Calculated properties

[GFN1-xTB (tight binding)] WSSe (P6̄m2, #187), -1% biaxial strain in the (0001) plane: directionally averaged hole effective mass (harmonic mean) = 1.176 m₀, energy relative to the unstrained structure = 2.360 meV per atom, ⟨σ_∥⟩ (tension positive) = -2.230 GPa
[LDA] NaCl-type scandium antimonide: unit cell dimension a = 5.753 Å, calculated density = 5.816 g/cm3, ⟨d_NN⟩ = 2.877 Å, shortest Sb nearest-neighbour distance = 2.877 Å, first-shell Sb bond distance (max.) = 2.877 Å; vs experiment: a = 5.859 Å (diffraction)
[PBEsol] Hf₃IrSi₄ (Pm, #6): electronic DOS in a window of about ±0.2 eV centered on the Fermi energy = 0.380 states/eV per atom
[GFN1-xTB (tight binding)] WMoS4 (P-6m2), -1.5% biaxial strain in the (0001) plane (remark: doubtful: it relaxed to a cell whose proportions differ from the given one's by over 8%): energy relative to the unstrained structure = 5.366 meV per atom, ⟨σ_∥⟩ (tension positive) = -3.394 GPa
[HSE06@PBE] Y2InGaO6 (P-6m2), +3% biaxial strain in the (0001) plane: calculated band gap = 3.81 eV
[PBE+D3(BJ)] Mo₄SSe₇ (Cm, #8), at 1 GPa (remark: doubtful): conduction-band effective mass = 0.51 m₀
[PBE0@PBE] SnSb2Te4, sheet, +1.5% uniaxial strain in its plane, at right angles to a shortest lattice vector: calculated band gap = 1.28 eV
[SCAN] YInGa₂O₆ (P3̄m1, #164): calculated E_g (direct) = 2.724 eV
[r2SCAN] L12 scandium trialuminide: average volume per atom = 17.1 Å³ per atom
[PBEsol] GaAlAsP (Pm, #6), -1.5% uniaxial strain along [010]: unit cell dimension a = 5.600 Å, lattice parameter b = 3.874 Å, lattice parameter c = 7.868 Å, calculated density = 3.942 g/cm3, ⟨d_NN⟩ = 2.385 Å, shortest As nearest-neighbour distance = 2.424 Å
[PBEsol] TaNb₂Co₃ (P4/mmm, #123), spins ferromagnetic: unit cell dimension a = 3.039 Å, lattice parameter c = 9.156 Å, calculated density = 10.68 g/cm3, ⟨d_NN⟩ = 2.624 Å
[PBE+D3] SbB₅N₆ (Amm2, #38), on the lattice of AlB5N6: electronic DOS in a window of about ±0.4 eV centered on the Fermi energy = 0.270 states/eV per atom
[r2SCAN+rVV10] Sr₂HfSnO₆ (Fm3̄m, #225): average volume per atom = 13.6 Å³ per atom
[HSE06] Ga₃AlAs₄ (R3m, #160), +2% uniaxial strain along [1-100]: calculated E_g (direct) = 1.430 eV; vs experiment: Ga0.75Al0.25As (alloy, F-43m): band gap 1.81 eV (film, 300 K, direct, reflectivity)
[GFN1-xTB (tight binding)] bulk Janus 3R-MoSSe (remark: doubtful: it relaxed to a cell whose proportions differ from the given one's by over 8%): calculated band gap = 1.04 eV; vs experiment: MoSSe (Janus 1H monolayer, P3m1): optical gap 1.75 eV (monolayer, 77 K, photoluminescence)
[MACE-MPA-0 (machine-learned potential)] RuCoH₃ (Cmcm, #63): bulk elastic modulus = 170 GPa
[PET-OMAD-S (machine-learned potential)] Pb₂ZrSnO₆ (Pmm2, #25), +3.6% biaxial strain in the (010) plane: energy relative to the unstrained structure = 23.99 meV per atom, ⟨σ_∥⟩ (tension positive) = 6.811 GPa
[GFN1-xTB (tight binding)] Ti₃CN₂ (C2/m, #12), Immm order: average volume per atom = 9.4 Å³ per atom
[PBE] Pd₂Si₃ (P3̄m1, #164): average volume per atom = 16.0 Å³ per atom
[PET-OMat-S (machine-learned potential)] NaNiSe₂ (C2/c, #15), -2% biaxial strain in the (001) plane (remark: doubtful: it relaxed to a cell whose proportions differ from the given one's by over 8%): average volume per atom = 21.2 Å³ per atom
[PET-OMAD-S (machine-learned potential)] AuCu₂ (P3̄m1, #164): average volume per atom = 13.6 Å³ per atom
[PET-OMat-S (machine-learned potential)] YSc₃AlN₅ (R3m, #160): average volume per atom = 11.5 Å³ per atom
[PET-OMAD-S (machine-learned potential)] W₅MoN₆ (Pmm2, #25), +0.75% shear strain between [010] and [001]: energy relative to the unstrained structure = 0.237 meV per atom, σ_shear = 0.780 GPa
[LDA] 1T-vanadium ditelluride (P3̄m1, #164) (remark: doubtful): average volume per atom = 22.9 Å³ per atom; vs experiment: VTe2 (C2/m): volume 24.47 Å³/atom (diffraction)
[PBE] Ta3W3C4 (P3m1): average volume per atom = 12.4 Å³ per atom
[PBE] TiNb (Cmmm, #65), +2% biaxial strain in the (010) plane: electronic DOS in a window of about ±0.2 eV centered on the Fermi energy = 1.801 states/eV per atom, ⟨v_F⟩ = 3.454 10⁵ m/s, energy relative to the unstrained structure = 6.236 meV per atom, ⟨σ_∥⟩ (tension positive) = 3.033 GPa
[GFN1-xTB (tight binding)] ZrS3 (P21/m), +1% biaxial strain in the (001) plane (remark: doubtful: it relaxed to a cell whose proportions differ from the given one's by over 8%): energy relative to the unstrained structure = 1.304 meV per atom, ⟨σ_∥⟩ (tension positive) = 1.082 GPa
[PW91] SnZnSSe, sheet, +2% uniaxial strain in its plane, at right angles to a shortest lattice vector, other dimensions held (remark: doubtful): valence band maximum below the vacuum level = 5.09 eV
[LDA] Mg₈S₄Se₃Te (P3m1, #156), +1.5% biaxial strain in the (0001) plane: calculated E_g (direct) = 1.000 eV
[PBEsol] Ti₃PtSi₄ (Pm, #6): enthalpy of formation = -0.65 eV/atom
[PET-OMat-S (machine-learned potential)] In4GaAsSb4 (R-3m): average volume per atom = 26.9 Å³ per atom
[PBEsol+D3(BJ)] CuSeS (Pca21): calculated band gap = 0.00 eV; vs experiment: CuSeS (phase not stated): band gap 0 eV (a metal, no gap)